Task: estimate the SG4 result for Zr2IrPt3Si4 [P-4m2].
Answer: V/N 15.7 Å³/atom

Task: estimate the DFT (r2SCAN) result for Nb$_{3}$W [#71].
Answer: V/N 17.4 Å³/atom

Task: estimate the optPBE-vdW result for ScV$_{2}$ [#191] ((0001) plane strained biaxially by +2%).
Answer: V/N 16.9 Å³/atom

Task: estimate the MS2 result for BiTeSe$_{3}$ [#11] (at p = 6 GPa).
Answer: V/N 24.9 Å³/atom

Q: What does hybrid DFT (HSE06) give for SiO2 [P6322] (-0.8% uniaxial strain along [0001])?
A: The V/N is 16.0 Å³/atom.
When unstrained SiO2 (P3221) is measured, the volume is 12.57 Å³/atom (diffraction).

Task: estimate the DFT (r2SCAN) result for LuZnSn [P63/mmc].
Answer: V/N 21.2 Å³/atom

Task: estimate the HSE12s result for Sr$_{2}$RuAgZn$_{6}$ [#12].
Answer: V/N 23.0 Å³/atom

Task: estimate the DFT (PBEsol) result for Ti$_{3}$Ni$_{3}$PtBi$_{4}$ [#8].
Answer: V/N 20.0 Å³/atom

Task: estimate the DFT (PBEsol) result for In$_{2}$GaAs$_{3}$ [#12] ((001) plane strained biaxially by +1%).
Answer: V/N 22.1 Å³/atom

Q: What does r2SCAN+D3(BJ) give for C8H4Cl2N2 [C2/c] (at 1 GPa)?
A: The V/N is 11.1 Å³/atom.
Experiment gives C8H4Cl2N2 (C2/c) at ambient pressure a volume of 12.25 Å³/atom (120 K, diffraction).

Q: What does rigid-ion Morse (force field) give for Zr$_{3}$GeO$_{8}$ [#121]?
A: The V/N is 11.1 Å³/atom.
In experiments on it, the volume is 10.91 Å³/atom (diffraction).

Q: What does r2SCAN+rVV10 give for ordered Hf$_{0.5}$Ti$_{0.5}$Cr$_{2}$ [#51]?
A: The V/N is 13.8 Å³/atom.